First-principles data

GaNi2Pd4Si5 [Pmc2_1], neutral Ga vacancy defect; DFT (r2SCAN); change of the net moment by a vacancy 0.00 μB
TaNiPd4Au4 [C2/m]; DFT (r2SCAN); computed band gap 0.00 eV
(001)-oriented F7MgTa surface [Imma]; r2SCAN+rVV10; surface energy 0.37 J/m2
RbInO2 [Pbca], (102) surface; DFT (r2SCAN); ionization energy 3.55 eV
C16N32SnSr15 [R3m], start: HSE06; GW (G0W0@HSE06); computed band gap 5.25 eV
CaInN [P4/nmm]; r2SCAN+rVV10; volume 18.0 Å³/atom
AsAu2Ge3In [Pmma]; DFT (r2SCAN); energy of formation -0.04 eV/atom
Hf3N2Sn [P6_3/mmc]; DFT (r2SCAN); energy of formation -1.36 eV/atom
(112)-oriented AcRhSi3 surface [C2/m]; DFT (r2SCAN); surface energy 1.08 J/m2
Al12Zn [P6_3/m]; DFT (r2SCAN); energy of formation 0.03 eV/atom
BiCuO2PbSe [P4/nmm], orbitals: Bi Cu O Pb Se; r2SCAN+rVV10; share of Pb p at the bottom of a free layer's empty states 0.00 %; share of Se s at the bottom of a free layer's empty states 9 %; share of Se p at the bottom of a free layer's empty states 3 %
Cs3MoO5 [I4/mmm]; DFT (r2SCAN); density 4.08 g/cm³; energy above competing phases 11 meV/atom; cohesive energy 4.46 eV/atom
(10-10)-oriented Pd3Zr surface [P6_3/mmc]; DFT (r2SCAN); surface energy 1.72 J/m2
B2CuPt4 [P-3m1]; DFT (r2SCAN); net moment 0.00 μB/atom
H2Mg3Mo2N8W2 [P-3m1]; r2SCAN+rVV10; volume 9.1 Å³/atom
(11-20)-oriented BiInSe3 surface [R3m]; DFT (r2SCAN); surface energy 0.41 J/m2
C2InTa3 [P6_3/mmc]; DFT (r2SCAN); volume 14.0 Å³/atom
(10-17)-oriented N5Sc4Y surface [R-3m]; DFT (r2SCAN); surface energy 1.51 J/m2
Ni2O14Re2TeTi [R3]; r2SCAN+U+rVV10; volume 13.3 Å³/atom
(0001)-oriented GeLuSe3 surface [R-3]; r2SCAN+rVV10; surface energy 0.14 J/m2
(100)-oriented KNbO3 surface [P4mm], against: water; r2SCAN+rVV10 (remark: about 1.8 eV more on a face of like energy; a learned potential puts a cut that couldn't be used 0.21 J/m² lower); semilocal ionisation energy 4.92 eV; semilocal electron affinity 2.92 eV
baddeleyite-type FOSc; DFT (r2SCAN); net moment 0.00 μB/atom
Co3H2O6 [Pnma]; r2SCAN+U; energy of formation -1.10 eV/atom
CoEr3I3 [P2_1/m]; r2SCAN+rVV10 (remark: 4f moments left out); net moment 0.00 μB/atom
(101)-oriented GeNiSc surface [Pnma]; RPBE; adsorption energy of C by RPBE 2.28 eV
MoNa2O3 [P-1]; r2SCAN+U; volume 11.7 Å³/atom
CuTe [P4/nmm]; r2SCAN+rVV10; net moment 0.00 μB/atom
CoGeO3 [C2/c]; r2SCAN+U; largest atomic moment 2.62 μB; magnetisation 0.00 T; lead of parallel spins over the best other order -4 meV per magnetic atom; vs measured: ordered moment = 4.39 μB (single crystal, for Co, 3 K, single-crystal neutron diffraction)
As2CsS3 [Pmmn]; r2SCAN+rVV10; energy of formation -0.59 eV/atom
As4PdTe8Ti8 [R-3m]; DFT (r2SCAN); volume 22.4 Å³/atom
Br3MgZr [C2/m]; DFT (r2SCAN); shear modulus 7 GPa; Young's modulus 18 GPa
NbMn6RuAs2 [P4mm]; DFT (r2SCAN) (remark: the magnetic order is undecided); net moment 0.06 μB/atom